r2SCAN run on Mo4NiGaS8 (space group F-43m) finished: lowest optical phonon at the zone centre (negative if imaginary) = 136.0 cm⁻¹
PET-OMAD-S (machine-learned potential) run on tetragonal Ag8In (space group I4/mmm) finished: lowest optical phonon at the zone centre (negative if imaginary) = 90.87 cm⁻¹
PBEsol run on monoclinic Nb2Co7 (space group C2/m), biaxially strained by +1.6% in the (100) plane finished: density of states within about 0.2 eV of the Fermi level = 1.410 states/eV per atom, spin polarisation near the Fermi level = -50.55 %, largest spin moment on one atom = 1.021 μB, energy relative to the unstrained cell = 1.932 meV/atom, mean in-plane stress, positive in tension = 1.063 GPa
r2SCAN run on orthorhombic MoPt2 (space group Immm), at 4 gigapascals finished: lattice constant a = 2.744 Å, lattice constant b = 3.941 Å, lattice constant c = 8.269 Å, density = 18.05 g/cm³, mean distance to the nearest neighbour = 2.717 Å, shortest distance from Mo to its first shell of neighbours = 2.744 Å [expt.: MoPt2 (Immm): a = 2.748, b = 3.915, c = 8.238 Å (diffraction, on the paper's own axes)]
PBEsol run on tetragonal ordered Si0.5Ge0.5 (space group P-4m2), biaxially strained by +1% in the (100) plane finished: calculated smallest direct gap = 0.342 eV
r2SCAN run on rhombohedral CdGd3O (space group R-3m), -3% [0001] uniaxial strain, lateral dimensions fixed finished: magnetic moment = 0.00 μB/atom
PBEsol run on rhombohedral Sc5CuSe6S2 (space group R3m), biaxially strained by +1% in the (0001) plane finished: calculated smallest direct gap = 0.794 eV
r²SCAN+rVV10 run on trigonal BiNi8CuSn2 (space group P3m1) finished: calculated band gap = 0.00 eV
r2SCAN run on tetragonal YNbGe (space group I4/mmm) finished: lattice constant a = 4.012 Å, lattice constant c = 15.74 Å, density = 6.671 g/cm³, mean distance to the nearest neighbour = 2.857 Å
PBEsol run on tetragonal Sn3Bi (space group I-42d) finished: volume = 28.4 Å³/atom
r²SCAN+D3(BJ) run on orthorhombic F (space group Pbca) (remark: doubtful: it relaxed to a cell whose proportions differ from the given one's by over 8%) finished: electron effective mass = 2.42 m_e
evGW0@r²SCAN run on monoclinic Ga4TaNb3O16 (space group C2), -3.6% [001] uniaxial strain, lateral dimensions fixed finished: calculated smallest direct gap = 5.322 eV
r2SCAN run on BaMgIn3 (space group I-4m2) finished: density of states within about 0.2 eV of the Fermi level = 0.309 states/eV per atom
HSE06 run on tetragonal ordered Cd0.8Zn0.2S (space group I-4m2) (remark: doubtful) finished: extinction coefficient at 589 nm = 0.001
HSE06 run on trigonal RbLiMoO4 (space group P31c), biaxially strained by +1% in the (0001) plane (remark: doubtful) finished: hole mass (harmonic mean over directions) = 3.837 m_e
PBEsol run on rhombohedral K2Pb2AsP (space group R3m) finished: hole mass (harmonic mean over directions) = 0.428 m_e